Computed values

Cd5SeTe4 (R3m) was studied in PET-OMat-S (machine-learned potential), where its volume per atom equals 35.0 Å³ per atom.
CaScCu2Pb2 (P-3m1) (+1% biaxial strain in the (0001) plane) was studied in r²SCAN+SOC, where its DOS within ~0.2 eV of EF equals 0.399 states/eV per atom and its average in-plane normal stress (+ tensile, − compressive) equals 1.185 GPa.
Within DFT (r2SCAN), LuCoC2 (Amm2) (+1.5% shear strain between [001] and [010]) (remark: doubtful: the differences between the cells may be largely numerical noise or rounding; without LO-TO splitting) is found to have a maximum zone-center phonon frequency (no LO-TO splitting) of 1331 cm⁻¹.
Zn2ScGa3O8 (R-3m) was studied in hybrid DFT (HSE06) (remark: without LO-TO splitting), where its maximum zone-center phonon frequency (no LO-TO splitting) equals 695 cm⁻¹.
Within MACE-MPA-0 (machine-learned potential), AlAgCu2 (P4mm) is found to have a volume per atom of 14.0 Å³ per atom.
Within DFT-PBEsol, Ag2Al2SSe3 (C2) is found to have a vt (polycrystal) of 1.897 km/s and a Debye temperature ΘD from the average sound velocity of 222.7 K.
Experimentally, Ag2NiO2 (C2/m) has a band gap of 0 eV (a metal, no gap). Ag2NiO2 (R-3m) was studied in DFT (r2SCAN), where its calculated bandgap energy equals 0.00 eV.
Within hybrid DFT (HSE06), NaMg2InSe3S (Cm) is found to have a calculated density of 3.451 g cm⁻³, a ⟨dNN⟩ of 2.545 Å, an a of 8.772 Å, a unit-cell edge length b of 8.670 Å, a lattice parameter c of 7.196 Å and a β angle of the conventional unit cell of 126.8 deg.
RbCO3 (R-3c) (-2.4% biaxial strain in the (11-20) plane) was studied in PET-OMat-S (machine-learned potential) (remark: doubtful: the result may have an error that comes from the set-up or the analysis; without LO-TO splitting), where its maximum zone-center phonon frequency (no LO-TO splitting) equals 1373 cm⁻¹.
Within OFR2, Lu6CoO12 (R-3) is found to have a magnetic moment of 0.16 μB/atom.
Ta2VCo2Ru (C2/m) was studied in WC, where its formation enthalpy equals -0.29 eV per atom.
Within SevenNet-l3i5 (machine-learned potential), Ca3AgSn2 (P4/mmm) is found to have a volume per atom of 27.7 Å³ per atom.